Calculations on Na9Fe4VMo5O28 (space group R3m) with r2SCAN+U yield a net moment of 0.00 μB per atom.
Calculations on GaBO3 (space group C2/m) with DFT-r2SCAN yield a volume of 8.1 Å³ per atom. In experiments on GaBO3 (R-3c), the volume is 8.53 Å³/atom (100 K, diffraction).